Task: estimate the SCAN result for Mg4Ge3Se5Te2 (R3m) (-3% (0001) biaxial strain).
Answer: calculated Eg (direct) 1.248 eV

Task: estimate the r2SCAN+D3(BJ) result for C6H3I2NSe3 (P-1).
Answer: calculated Eg (direct) 0.514 eV

Q: What does evGW0@r2SCAN give for C3H5AuClN (P2_1/m) (under 1 GPa)?
A: The calculated Eg (direct) is 5.949 eV.

Task: estimate the DD-r2SCANH result for C5H8NO3PS (P2_1/c) (under 4.5 GPa).
Answer: calculated Eg (direct) 5.258 eV

Task: estimate the GW (G0W0 from r2SCAN) result for ordered AlTe0.5Se0.5 (P-6m2).
Answer: calculated Eg (direct) 2.647 eV

Task: estimate the r2SCAN0 result for Ba2SrWO6 (C2/m) (+1.5% (010) biaxial strain).
Answer: calculated Eg (direct) 5.463 eV

Q: What does HSE06 give for BaSr3O3 (Imm2) ((001) biaxial strain, ε∥ = +1%, ε⊥ = 0)?
A: The calculated Eg (direct) is 0.604 eV.

Task: estimate the mBJ result for Pb2BiNbO6 (C2/m).
Answer: calculated Eg (direct) 2.486 eV

Task: estimate the QSGW result for Sr2ScAgO6 (Fm-3m).
Answer: calculated Eg (direct) 2.607 eV

Task: estimate the HSE06 result for CsCl-type BaO (Pm-3m).
Answer: calculated Eg (direct) 3.198 eV and hole conductivity effective mass (directional harmonic mean) 0.879 m₀
Experimentally, BaO (NaCl type, Fm-3m) has a smallest direct gap of 3.98 eV (single crystal, 2 K, direct gap at X point).

Task: estimate the r2SCAN+D3(BJ) result for MgTe (F-43m).
Answer: calculated Eg (direct) 3.189 eV
Experiment gives it a band gap of 3.5 eV (quoted in the Experimental column of Table 1).

Task: estimate the HSE06 result for La3CuPbS7 (P6_3).
Answer: calculated Eg (direct) 1.847 eV

Q: What does r2SCAN+D4 give for C4H5N3O5 (P-1) (-0.75% (001) biaxial strain)?
A: The calculated Eg (direct) is 2.926 eV.

Q: What does LDA give for C12Cl8N4S2 (C2/m) (under 1 GPa) (remark: doubtful: the gap is so narrow that the bands may be crossed or inverted)?
A: The calculated Eg (direct) is 0.068 eV.

Q: What does HSE06 give for MgHfN2 (P3m1) ((11-20) biaxial strain, ε∥ = -1.5%, ε⊥ = 0)?
A: The calculated Eg (direct) is 4.451 eV and the mean in-plane normal stress in the tension-positive convention is -7.230 GPa.

Task: estimate the HSE06 result for wurtzstannite Cu2ZnGeS4.
Answer: calculated Eg (direct) 1.912 eV and hole conductivity effective mass (directional harmonic mean) 0.589 m₀
In experiments on Cu2ZnGeS4 (Pmn21), the smallest direct gap is 2.38 eV (300 K, electrolyte electroreflectance).